DFT results

When WRuIr2 [I-4m2] is calculated with r2SCAN, the volume is 14.4 Å³/atom.

We ran r2SCAN on gamma-TaNO (under biaxial strain of -1.6% in the (001) plane) and found that its volume is 13.2 Å³/atom. In experiments on unstrained TaNO (C2/m), the volume is 13.51 Å³/atom (diffraction).